formula; space group; case; functional; remark; result; experimental value
CeCuSb2 (100); P4/nmm, #129; thickness t = 8.7 Å; PBEsol; -; workfunction 3.91 eV; -
orthorhombic GeS; -; 2D slab, 2 layers thick; LDA; -; E_vac − E_CBM 3.79 eV; GeS (Pnma): electron affinity 4.11 eV (photoemission ionisation energy minus band gap)
Pd2Pt2Br7Cl; -; 2D slab; r2SCAN+D3(BJ)-ATM+SOC; doubtful: it includes the strain energy of another functional's geometry; ΔE_f -0.44 eV/atom; -
TaWS4; P-6m2; -; r2SCAN+D3(BJ); -; "lattice parameter along the a axis 3.245 Å; unit-cell parameter c 12.29 Å"; -
rock-salt HfC (001); Fm-3m, #225; thickness t = 7.0 Å; PBE; -; surface energy 1.76 J/m²; HfC (phase not stated): mean surface energy 2.13 J/m² (1723 K, multiphase equilibrium)
wurtzite AlSb; P63mc, #186; -; RPBE; doubtful: it includes the strain energy of another functional's geometry; ΔE_f -0.18 eV/atom; AlSb (F-43m): formation enthalpy -50.4 kJ/mol
ordered Si0.5Ge0.5O2 (100); P21, #4; thickness t = 4.4 Å; PET-OMat-S (machine-learned potential); -; surface energy 0.45 J/m²; -
AlGaH6; Imma; neutral H vacancy (next to 1 Al and 1 Ga), 32-atom cell, from the pure elements; PBE; -; E_form 0.76 eV; -
RuIr3O8; Cmmm, #65; Nb on the Ir site (Nb_Ir) (site 1 of 2), on 1 of 6 sublattice sites; r2SCAN; -; "lattice parameter along the a axis 6.452 Å; length of lattice vector b 6.409 Å; unit-cell parameter c 6.294 Å; mean distance between the dopant and its 6 nearest neighbours 1.982 Å; change in average atomic volume 1.571 %"; -
zinc-blende InP; F-43m; (110) surface, 12.5 Å film; HSE06@PBE; -; E_vac − E_CBM 3.83 eV; electron affinity 4.38 eV (single crystal, (110) face, photoelectric threshold minus gap)
orthorhombic SnSe; Pnma, #62; 2D slab, 3 layers thick; rev-vdW-DF2; -; energy of cleavage 0.48 J/m²; -
ordered Hf0.5Zr0.5Cl4; P2, #3; -; PBE+D3(BJ); -; mean high-frequency relative permittivity 3.308; -
ordered WS1.5Se0.5; C2/m, #12; 2D slab, 1L nanosheet; PBE+D3(BJ); -; energy of cleavage 0.56 J/m²; -
ordered Si0.5Ge0.25Sn0.25 (11-20); P3m1, #156; H-passivated thin film, t = 4.1 Å; PBE; -; E_vac − E_CBM 3.08 eV; -
ordered Zr0.5Ti0.5Si2 (110); F222, #22; thickness t = 4.2 Å; PBEsol; -; surface energy 2.01 J/m²; -
AgIn (100); C2/m, #12; thickness t = 12.2 Å; LDA; doubtful; mean density of states in a window of roughly ±0.2 eV centred on E_F 0.324 states/eV per atom; -
LaAu; Cmcm, #63; -; PBEsol; -; volume 26.6 Å³ per atom; -
Sn2GeSiO8; P2/m, #10; neutral vacant O site (Va_O) (next to 1 Ge and 2 Sn), cell size N_atoms = 48; HSEsol; -; "calculated largest spacing between adjacent energy levels near the Fermi level 2.631 eV; calculated E_gap (HOMO-LUMO) 2.631 eV"; -
GaP; -; thin (10-10)-oriented layer, approximately 10 Å thick, with As on the outermost P sites; AM05; -; ionization potential (IP) 4.66 eV; -
ordered InTe0.5Se0.5; R3m, #160; 2D slab, 2 layers thick; r2SCAN+D3(BJ); doubtful; ionization potential (IP) 5.31 eV; -
FeSi-type RuSi; -; -; PET-OMat-S (machine-learned potential); -; volume 13.3 Å³ per atom; -
ordered MoAs0.5P0.5; Pmn21, #31; -; MACE-MPA-0 (machine-learned potential); -; volume 15.4 Å³ per atom; -
NiAl5; P2/m; (001) surface, 6.5 Å film; PBEsol; -; surface energy 1.02 J/m²; -
Sb2Te3; -; 2D slab; HSE06; -; ionization potential (IP) 5.41 eV; -
Li2HCl (10-10); R-3m, #166; thickness t = 6.7 Å; PBEsol; -; surface energy 0.43 J/m²; -
NbC; F-43m, #216; neutral interstitial H (H_i), cell size N_atoms = 32; LDA; -; mean density of states in a window of roughly ±0.4 eV centred on E_F 0.489 states/eV per atom; -
Sn3GeSe4; Cm; sheet, 2 layers; rev-vdW-DF2; doubtful; E_vac − E_CBM 3.80 eV; -
In2Ga3As4Sb (11-20); R3m, #160; thickness t = 8.4 Å; HSE06; -; ionization potential (IP) 5.24 eV; -
B20 MnSi; P213; (001) surface, 4.5 Å film; PBEsol; doubtful: it includes the strain energy of another functional's geometry; surface energy 2.40 J/m²; -
Pb3SO6; P21/m; sheet, 2 layers; optB88-vdW; -; ionization potential (IP) 6.53 eV; -
Hg2SiO4; Fddd, #70; Al on the Si site (Al_Si), on 1 of 4 sublattice sites; PBE+D3(BJ); -; "lattice parameter along the a axis 6.495 Å; length of lattice vector b 10.69 Å; unit-cell parameter c 11.52 Å; mean distance between the dopant and its 4 nearest neighbours 1.780 Å; change in average atomic volume -0.891 %"; -
GaAlAsSb; R3m; neutral Ga vacancy, under +0.8% of biaxial strain in the (0001) plane (on the ordered crystal's own axes), 28-atom cell; PBE; -; "average outward movement of the atoms coordinating the defect site -0.335 Å; maximum change in position of a host atom 0.420 Å"; -